* Sc3TaNb2C6 (C2/m, no. 12), Nb_Sc⁰ (site 2 of 2), 36-site supercell, all Δμ = 0 relative to the elemental phases: PET-OMat-S (machine-learned potential) E_form -0.14 eV
* Ti2NbMn3 (P4/mmm): GGA-PBEsol electronic density of states near the Fermi level (within about 0.4 eV) 0.959 states/eV per atom, spin polarisation in the vicinity of the Fermi level -2.17 %, max. atomic spin moment ms 0.099 Bohr magnetons
* Ga2S3 (I41md, no. 109): r²SCAN calculated largest spacing between adjacent energy levels near the Fermi level 3.096 eV, calculated HOMO-LUMO gap 3.096 eV [measured: Ga2S3 (monoclinic, Cc): band gap 3.05 eV (single crystal, 300 K, thermoreflectance)]
* Sc2SbS (R-3m, no. 166), (10-10) facet, 9.9 Å thick film: HSE calculated E_gap 0.00 eV